DFT results

Ag2In (P63/mmc) by r²SCAN -> a 4.783 Å, lattice constant c 5.785 Å, crystal density 9.579 g/cm3, mean nearest-neighbour distance 2.805 Å
TaNbO5 (P21/m) by GGA-PBEsol -> hole effective mass mh* harmonically averaged over directions 2.280 m0
Ge2BiSb3Te8 (Pm) by MACE-MPA-0 (machine-learned potential) -> V/N 30.9 Å3/atom
Y2Bi2Se3Te3 (Cm), biaxially strained by -1.5% in the (100) plane by vdW-DF-C09 -> calculated lowest direct band-gap energy E_dir 1.108 eV
Pb2ZrTiO6 (Amm2) by GGA-PBE -> static dielectric constant ε0 132.7; vs measured: PbZr0.5Ti0.5O3 (alloy): static permittivity = 1800
GeS (R3m), uniaxially strained by +1% along [0001] by GGA-PBEsol -> calculated lowest direct band-gap energy E_dir 0.309 eV; vs measured: unstrained GeS (Pnma): smallest direct gap = 1.6 eV (single crystal, room-temperature absorption)
pyrite-type TiO2 by HSE -> calculated VBM–CBM gap 2.79 eV; vs measured: TiO2 (tetragonal): band gap = 3.05 eV
MgSn2O3 (P3m1) by LDA+U (remark: doubtful: the gap is so narrow that the bands may be inverted) -> hole effective mass mh* harmonically averaged over directions 0.580 m0